β-PdBi2: theory against experiment

Band gap. Calculations give 0.00 eV with DFT-LDA, 0.00 eV with DFT (PBE), 0.00 eV with HSE06 hybrid DFT, 0.00 eV with r2SCAN meta-GGA, 0.00 eV with DFT (PBEsol), 0.00 eV with PBE+D3(BJ), 0.00 eV with vdW-DF-C09, 0.00 eV with r2SCAN-L, 0.00 eV with LAK, 0.00 eV with optB86b-vdW, 0.00 eV with MS2, 0.00 eV with RPBE, 0.00 eV with optB88-vdW and 0.00 eV with r2SCAN+D3(BJ). In the lab it is 0 eV (a metal, no gap).

Lattice constant a. Calculations give 3.388 Å with r2SCAN meta-GGA, 3.402 Å with rev-vdW-DF2, 3.417 Å with DFT (PBE), 3.362 Å with DFT (PBEsol), 3.374 Å with PBE+D3(BJ) and 3.363 Å with r2SCAN+D3(BJ). In the lab it is 3.362 Å (body-centred tetragonal beta phase), 3.37 Å (powder X-ray diffraction) and 3.369 Å (tetragonal beta phase, single crystal, X-ray diffraction).

Lattice constant c. Calculations give 13.09 Å with DFT (PBE), 13.18 Å with r2SCAN meta-GGA, 12.86 Å with rev-vdW-DF2, 12.77 Å with DFT (PBEsol), 12.95 Å with r2SCAN+D3(BJ) and 12.68 Å with PBE+D3(BJ). In the lab it is 12.98 Å (tetragonal beta phase, single crystal, X-ray diffraction), 12.96 Å (powder X-ray diffraction), 12.963 Å (tetragonal beta phase, layered, single crystal, 300 K, X-ray diffraction) and 12.984 Å (β, single crystal, 298 K, X-ray diffraction).

Density. Calculations give 12.07 g/cm³ with PBE+D3(BJ), 11.67 g/cm³ with rev-vdW-DF2, 11.5 g/cm³ with r2SCAN meta-GGA, 11.86 g/cm³ with r2SCAN+D3(BJ), 11.39 g/cm³ with DFT (PBE), 11.76 g/cm³ with optB86b-vdW, 12.04 g/cm³ with DFT (PBEsol) and 11.79 g/cm³ with r2SCAN+rVV10. Measurements give 11.87 g/cm³ (β, X-ray density).